{"compound": "RuZr5N5", "space_group": "C2/m", "system": "+1.5% uniaxial strain along [100]", "method": "GGA-PBEsol", "density of states within about 0.4 eV of the Fermi energy [states/eV per atom]": 0.547, "σ_uniaxial (tensile > 0) [GPa]": 3.196}
{"compound": "Cd3Zn2Te4Se", "space_group": "Cm", "method": "HSE", "calculated VBM–CBM gap [eV]": 1.51}
{"compound": "Y₄O₃", "space_group": "I4/mmm, #139", "method": "OFR2", "density of states within about 0.2 eV of the Fermi energy [states/eV per atom]": 0.625}
{"compound": "GeS2", "space_group": "P41212", "method": "r²SCAN", "atomic volume [Å³/atom]": 23.9, "lab value": "GeS2 (I-42d): volume 22.88 Å³/atom (diffraction)"}
{"compound": "NbCs₃O₈", "space_group": "I-42m, #121", "method": "evGW@r2SCAN", "calculated minimum direct band gap [eV]": 6.975}
{"compound": "SrRuTeO6", "space_group": "P312", "system": "-0.75% biaxial strain in the (0001) plane", "method": "mTASK", "magnetization M [Bohr magnetons per atom]": 0.22}
{"compound": "orthorhombic CoMnSi", "space_group": "Pnma, #62", "method": "PBEsol+SOC", "density of states within about 0.4 eV of the Fermi energy [states/eV per atom]": 0.623, "largest atomic spin magnetic moment [Bohr magnetons]": 2.963, "maximum absolute site-resolved orbital moment m_orb [Bohr magnetons]": 0.030, "lab value": "ordered moment 2.6 μB (for Mn, at 4.2 K, by neutron diffraction)"}
{"compound": "Os₃Cr", "space_group": "Pmmn, #59", "method": "MACE-MPA-0 (machine-learned potential)", "K0 [GPa]": 360}
{"compound": "Ni₇W", "space_group": "Fm-3m, #225", "method": "OFR2", "density of states within about 0.2 eV of the Fermi energy [states/eV per atom]": 0.980, "degree of spin polarisation around EF [%]": -36.23, "largest atomic spin magnetic moment [Bohr magnetons]": 0.761}
{"compound": "RhCsS₂", "space_group": "R-3m, #166", "method": "GW (G0W0@r2SCAN)", "calculated VBM–CBM gap [eV]": 1.74}
{"compound": "BiAlSe", "space_group": "Pnma, #62", "method": "PBEsol+D3", "remark": "doubtful: it includes the strain energy of another functional's geometry", "formation energy per atom [eV atom⁻¹]": -0.40}
{"compound": "ordered In₀.₈₇₅Al₀.₁₂₅As", "space_group": "Amm2, #38", "method": "GGA-PBEsol", "atomic volume [Å³/atom]": 27.5}
{"compound": "AgRbC₂N₂", "space_group": "R-3m, #166", "method": "TASK", "hole eff. mass (directional harmonic avg.) [mₑ]": 4.734, "median optical transition energy [eV]": 10.57}
{"compound": "InSc₃YN₅", "space_group": "Imm2, #44", "method": "AM05", "calculated minimum direct band gap [eV]": 0.624}
{"compound": "Mo₄La₂O₁₅", "space_group": "P2₁/c, #14", "system": "+1% (001) biaxial strain", "method": "GGA-PBEsol", "calculated VBM–CBM gap [eV]": 3.27}
{"compound": "Lu₂S₂Te", "space_group": "Immm, #71", "system": "lattice fixed to that of Y₂S₂Te", "method": "HSE", "calculated VBM–CBM gap [eV]": 2.71}
{"compound": "Al₂CdMn", "space_group": "I4/mmm, #139", "method": "DFT-LDA", "remark": "not the ground state", "E_MCA/V (easy axis positive) [MJ/m³]": 0.103, "orbital moment of the most magnetic element [Bohr magnetons]": 0.043, "Poisson's ratio (Voigt–Reuss–Hill average)": 0.284}
{"compound": "GaIr₄La₂Ge₃", "space_group": "P-4m2, #115", "method": "HSE", "atomic volume [Å³/atom]": 18.6}
{"compound": "SnTi₇", "space_group": "I4/mmm, #139", "method": "r²SCAN", "remark": "doubtful", "magnetization M [Bohr magnetons per atom]": 0.06}
{"compound": "Sr2CuO2Cl2", "space_group": "I4/mmm", "system": "+1% uniaxial strain along [110]", "method": "r²SCAN", "density of states within about 0.2 eV of the Fermi energy [states/eV per atom]": 0.123, "ΔE vs. the undeformed cell [meV atom⁻¹]": 0.777, "σ_uniaxial (tensile > 0) [GPa]": 1.504}
{"compound": "Rh₃Ti", "space_group": "Pm-3m, #221", "method": "HSE12s", "average electron speed at the Fermi level [10⁵ m/s]": 6.072}
{"compound": "RuSr₃O₆", "space_group": "C2/m, #12", "system": "-1% strain applied along the [100] axis", "method": "PET-OMat-S (machine-learned potential)", "ΔE vs. the undeformed cell [meV atom⁻¹]": 0.625, "σ_uniaxial (tensile > 0) [GPa]": -1.336}
{"compound": "GaNiW", "space_group": "Cmmm, #65", "method": "SevenNet-l3i5 (machine-learned potential)", "remark": "doubtful: it relaxed to a cell whose proportions differ from the given one's by over 8%", "K0 [GPa]": 202}
{"compound": "GaCuBeTe₃", "space_group": "Cc, #9", "method": "MACE-MPA-0+D3(BJ) (machine-learned potential)", "remark": "without LO-TO splitting", "highest-frequency Γ mode without LO–TO splitting [1/cm]": 507}